Task: estimate the MACE-MPA-0+D3(BJ) (machine-learned potential) result for C2H2O4 (space group P21/c) (at 3 GPa) (remark: doubtful: it relaxed to a cell whose proportions differ from the given one's by over 8%).
Answer: V/N 9.2 A^3/atom
Measurements on C2H2O4 (P21/c) at ambient pressure find a volume of 9.70 Å³/atom (228 K, diffraction).

Q: What does DFT (PBEsol) give for BaGa₂Te₄ (space group P4/nbm)?
A: The V/N is 33.7 A^3/atom.

Q: What does DFT (r2SCAN) give for CsLiMgO₂ (space group C2/m)?
A: The V/N is 15.3 A^3/atom.

Q: What does DFT (r2SCAN) give for In₂Al₃N₅ (space group R3̄m) (2.5 GPa)?
A: The V/N is 9.9 A^3/atom.

Task: estimate the PET-MAD-S 1.6 (machine-learned potential) result for Rb₂SrSnTe₄ (space group I4̄2m).
Answer: V/N 39.6 A^3/atom

Task: estimate the mBEEF result for Rb₂NaMgF₆ (space group Fm3̄m).
Answer: V/N 15.5 A^3/atom

Q: What does DFT (r2SCAN) give for SrCaNi₂Si₂ (space group P4mm)?
A: The V/N is 19.9 A^3/atom.

Q: What does PET-OMat-S (machine-learned potential) give for Nb3ZnPt4 (space group I4/mmm)?
A: The V/N is 16.2 A^3/atom.

Task: estimate the DFT (r2SCAN) result for TaNb₂Mo₂Rh (space group I4mm) (8 GPa).
Answer: V/N 15.9 A^3/atom

Task: estimate the PET-OMat-S (machine-learned potential) result for hexagonal ZnTe (space group P6₃mc) (+1.5% strain applied along the [112̄0] axis).
Answer: V/N 29.8 A^3/atom
In the lab, unstrained ZnTe (P63mc) shows a volume of 27.59 Å³/atom (diffraction).

Q: What does hybrid DFT (HSE06) give for InGa₂AlAs₄ (space group Amm2) (-3% strain applied along the [100] axis)?
A: The V/N is 23.9 A^3/atom.

Task: estimate the r²SCAN0 result for SrCa₃Sn₂O₈ (space group Pm).
Answer: V/N 13.2 A^3/atom

Q: What does DFT-LDA give for IBr (space group P2₁/c) (2 GPa)?
A: The V/N is 29.9 A^3/atom.

Task: estimate the DFT (r2SCAN) result for Ba2GeS4 (space group Ama2).
Answer: V/N 29.3 A^3/atom
Experiment gives Ba2GeS4 (Pnma) a volume of 26.92 Å³/atom (diffraction).

Q: What does DFT (PBEsol) give for Sc2SiO2 (space group I4/mmm)?
A: The V/N is 15.3 A^3/atom.

Task: estimate the DFT (r2SCAN) result for InPt₂Te₃ (space group P3̄m1).
Answer: V/N 24.1 A^3/atom